Q: What does r2SCAN+rVV10 give for In2AlCo4Ge [Pmmm, orthorhombic] (biaxial ε∥ = +4.5%, (001) plane)?
A: The net magnetic moment μ is 0.38 μB per atom.

Task: estimate the r2SCAN result for AgPd2V [I4/mmm, tetragonal] (same cell size and shape as VPd2Cu).
Answer: net magnetic moment μ 0.00 μB per atom

Task: estimate the r2SCAN+rVV10 result for MnK2Cl5Br [I4mm, tetragonal].
Answer: net magnetic moment μ 0.33 μB per atom

Task: estimate the r2SCAN+rVV10 result for NiCo3 [P-6m2, hexagonal].
Answer: net magnetic moment μ 1.51 μB per atom

Task: estimate the HSE06 result for Fe3Ta2Sc [P4/mmm, tetragonal].
Answer: net magnetic moment μ 0.86 μB per atom

Q: What does PBEsol give for Li3Ti2Hf [P4/mmm, tetragonal]?
A: The net magnetic moment μ is 0.14 μB per atom.

Q: What does PBEsol give for NiRb2Br5 [I4mm, tetragonal]?
A: The net magnetic moment μ is 0.12 μB per atom.

Q: What does AM05 give for inverse Heusler CoFe2Si?
A: The net magnetic moment μ is 1.21 μB per atom.
When CoFe2Si (F-43m) is measured, the saturation moment per atom is 1.3 μB (polycrystal, 1.8 K, SQUID magnetometry).

Q: What does PBEsol give for MnCaF6 [R-3, rhombohedral] (biaxial ε∥ = +0.5%, (0001) plane)?
A: The net magnetic moment μ is 0.38 μB per atom.

Task: estimate the PBEsol result for inverse Heusler SnRuMn2 [F-43m, cubic].
Answer: net magnetic moment μ 1.51 μB per atom

Q: What does LDA give for NiPtCu2 [Pmmm, orthorhombic] (same cell size and shape as Ru2PtNi)?
A: The net magnetic moment μ is 0.00 μB per atom.

Q: What does optB86b-vdW give for CmNi2 [Fd-3m, cubic] (remark: not the ground state)?
A: The net magnetic moment μ is 2.32 μB per atom.